Computed values

cubic ScNiPtSn (space group F4̄3m) was studied in r²SCAN, where its V/N equals 16.5 A^3/atom. Within r²SCAN, LaPtGeSi2 (space group I4mm) is found to have a V/N of 19.1 A^3/atom. Within r²SCAN, La3Ga4Ge4 (space group P2/m) is found to have a V/N of 23.5 A^3/atom. monoclinic osmium(VIII) oxide (space group C2/c) was studied in r²SCAN+rVV10, where its V/N equals 14.8 A^3/atom. As measured, OsO4 (C2) has a volume of 16.43 Å³/atom (diffraction). Within r²SCAN+rVV10, monoclinic SbSe₂ (space group C2/m) is found to have a V/N of 28.4 A^3/atom. orthorhombic Pd₁₃Au₃ (space group Amm2) was studied in r²SCAN, where its V/N equals 15.4 A^3/atom. La2Au4Al3Sn (space group P-4m2) was studied in r²SCAN, where its V/N equals 21.6 A^3/atom. tetragonal CaY₂GaO (space group P4/mmm) was studied in r²SCAN, where its V/N equals 20.7 A^3/atom. Within r²SCAN, tetragonal Ti₂Pd₉Ag (space group P4/mmm) is found to have a V/N of 15.0 A^3/atom. Within r²SCAN, CsCdZnF6 (space group Imma) is found to have a V/N of 16.9 A^3/atom. monoclinic KYP₂S₇ (space group P2₁/c) was studied in r²SCAN, where its V/N equals 24.4 A^3/atom. rhombohedral SrAg₄Bi₂ (space group R3̄m) was studied in r²SCAN, where its V/N equals 24.7 A^3/atom. Ag3NiF6 (space group P21/c) was studied in r²SCAN+U, where its V/N equals 13.4 A^3/atom. Within r²SCAN, orthorhombic Ta₃CP (space group Cmcm) is found to have a V/N of 13.9 A^3/atom. Within r²SCAN, monoclinic La₄IrPd (space group P2₁/m) is found to have a V/N of 29.9 A^3/atom. Within r²SCAN, rhombohedral Ti₄SnC₂ (space group R3̄m) is found to have a V/N of 14.3 A^3/atom. CsK3Na8 (space group P3m1) was studied in r²SCAN, where its V/N equals 51.6 A^3/atom. ZrNi5P (space group P4/mmm) was studied in r²SCAN, where its V/N equals 12.4 A^3/atom. Within r²SCAN+rVV10, triclinic C₇H₁₂Cl₃NO₄ (space group P1̄) is found to have a V/N of 10.3 A^3/atom. orthorhombic Sr₃Ge₄ (space group Immm) was studied in r²SCAN, where its V/N equals 27.3 A^3/atom. Within r²SCAN, monoclinic Ba₂CrUS₆ (space group C2/m) is found to have a V/N of 24.2 A^3/atom. cubic Mg₄As₃ (space group I4̄3d) was studied in r²SCAN, where its V/N equals 19.4 A^3/atom. AuRhO2 (space group P63/mmc) was studied in r²SCAN, where its V/N equals 12.7 A^3/atom. Within r²SCAN+rVV10, tetragonal RbKMgCl₄ (space group I4mm) is found to have a V/N of 27.4 A^3/atom.